Calculated properties

We ran r2SCAN+rVV10 on CdBa2Cl6 (space group P21/c) and found that its ⟨q_Bader⟩(Ba) is 1.63 e, its ⟨q_Bader⟩(Cd) is 1.18 e and its ⟨q_Bader⟩(Cl) is -0.74 e.
When ZrO5Se (space group C2/c) is calculated with DFT-HSE06, the calculated smallest valence-to-conduction band separation at the same k-point is 4.52 eV and the calculated E_gap with SO coupling is 4.50 eV.
When Pa2N2Po (space group I4/mmm) is calculated with DFT-r2SCAN, the ⟨V_Bader⟩(Pa) is 20.0 Å³, the ⟨V_Bader⟩(N) is 12.8 Å³ and the ⟨V_Bader⟩(Po) is 36.6 Å³.
When C6H6N2O (space group P21/c) is calculated with r2SCAN + SOC, the E_g (r2SCAN+SOC) is 3.73 eV.
We ran DFT-r2SCAN on Zn3Nb2Ti3 (space group Immm) and found that its stiffness matrix element C44 is 96.2 GPa, its stiffness matrix element C55 is 64.7 GPa and its stiffness matrix element C66 is 96.0 GPa.
We ran DFT-r2SCAN on filled skutterudite Ru4BaSb12 and found that its Sb 5p orbital occupancy per atom is 3.3 and its occupied Sb 5p band centre relative to E_F is -2.68 eV.
When Al2Au4Hf3 (space group C2/m) is calculated with DFT-r2SCAN, the Hf 5d orbital occupancy per atom is 3.1, the occupied Hf 5d band centre relative to E_F is -2.66 eV, the Au 5d orbital occupancy per atom is 9.5, the occupied Au 5d band centre relative to E_F is -5.60 eV, the Al 3p orbital occupancy per atom is 2.6 and the occupied Al 3p band centre relative to E_F is -3.66 eV.
When CuPdMn2N (space group P4/mmm) is calculated with DFT-r2SCAN, the size of the Cu NMR quadrupolar coupling C_Q is 14.0 MHz, the highest-frequency Cu NQR line is 7.01 MHz, the electric field gradient V_zz at N is 2.74 ×10²¹ V/m², the quadrupole asymmetry parameter for nitrogen is 0.00, the size of the N NMR quadrupolar coupling C_Q is 1.36 MHz and the highest-frequency N NQR line is 1.02 MHz.
We ran DFT-r2SCAN on Co2Sc5 (space group C2/c) and found that its mean imaginary dielectric constant ε₂ due to interband transitions at wavelengths of 800 to 2500 nm is 33.
When V3IBr7 (space group Cm) is calculated with r2SCAN+U+rVV10 shifted to the HSE06 gap, the calculated onset energy in excess of the band gap E_g is 0.02 eV, the direct absorption onset at α = 10 μm⁻¹ is 1.24 eV, the optical absorption coefficient for vertical transitions at a wavelength of 589 nm is 0.00 per μm and the photovoltaic efficiency limit of a 0.5 μm film from direct optical transitions is 25.7 %.
We ran DFT-r2SCAN on In2Ni3Mg (space group P6/mmm) and found that its R(450 nm) is 43 %, its R(550 nm) is 48 %, its R(633 nm) is 58 % and its R(650 nm) is 60 %.
We ran r2SCAN+rVV10 on C13H12Br2N4OPb (space group P-1) and found that its stiffness matrix element C45 is 1.9 GPa, its stiffness matrix element C46 is 3.1 GPa and its stiffness matrix element C56 is -3.1 GPa.
When Cu2Bi5O12 (space group C2/m) is calculated with DFT-HSE06, the calculated bandgap energy is 0.00 eV.
When AuYOTe (space group Cmme) is calculated with DFT-r2SCAN, the cell volume per atom is 21.0 Å³/atom.
We ran DFT-r2SCAN on PdRuLiSi (space group F-43m) and found that its closest Li–Pd contact distance is 2.51 Å, its closest Li–Ru contact distance is 2.51 Å and its closest Ru–Si contact distance is 2.51 Å.
When MnCo3C (space group Pm-3m) is calculated with DFT-r2SCAN, the G is 91.2 GPa, the tensile modulus is 239 GPa, the ν is 0.31, the mass per unit volume is 7.68 g/cm3, the bulk modulus −V(∂P/∂V) is 212 GPa and the universal anisotropy is 0.04.
When CrBa2O4 (space group P21/m) is calculated with r2SCAN+U, the m* of holes at 3° from the a-axis is 5.4 mₑ, the effective mass of holes in the b direction is 14 mₑ and the effective hole mass along a direction tilted 3° from the normal to the a–b plane is 32 mₑ.
When ZnAuHf (space group P63/mmc) is calculated with DFT-r2SCAN, the ε_2^inter(0.5 eV) is 34, the ε_2^inter(0.75 eV) is 25, the ε_2^inter(1 eV) is 21, the ε_2^inter(1.25 eV) is 19, the ε_2^inter(1.5 eV) is 18 and the ε_2^inter(2 eV) is 21.
We ran DFT-r2SCAN on Nb2Si (space group I4/mcm) and found that its CIELAB lightness L* is 79, its CIE a* is 1, its CIELAB b* is 0.00 and its chroma in the CIE L*a*b* colour space is 1.
When Ba3SrTa2O9 (space group P63/mmc) is calculated with DFT-r2SCAN, the ⟨V_Bader⟩(Ba) is 25.0 Å³, the ⟨V_Bader⟩(Sr) is 16.3 Å³, the ⟨V_Bader⟩(Ta) is 9.2 Å³ and the ⟨V_Bader⟩(O) is 15.5 Å³.
When Mo2P3O11 (space group C2) is calculated with r2SCAN+U, the electron DOS mass m_de is 13 mₑ, the N_c at 300 K is 1.2e+21 cm^-3, the gap to the next-higher conduction band in the same spin channel is 0.09 eV, the hole effective mass is 44 mₑ, the density-of-states mass m_d* for holes is 14 mₑ and the hole effective density of states (Nv) at 300 K is 1.3e+21 cm^-3.
We ran DFT-r2SCAN on K2Ti(O2)F4·H2O (space group P21/c) and found that its cell volume per atom is 13.0 Å³/atom. In experiments on it, the volume is 13.24 Å³/atom (diffraction).
When Ga2Ni2YLa (space group P-3m1) is calculated with DFT-r2SCAN, the g(E_F) is 1.01 per eV per atom.
We ran GW (G0W0 from r2SCAN) on Hg2MgTe3 (space group Cmc21) and found that its calculated bandgap energy is 1.28 eV.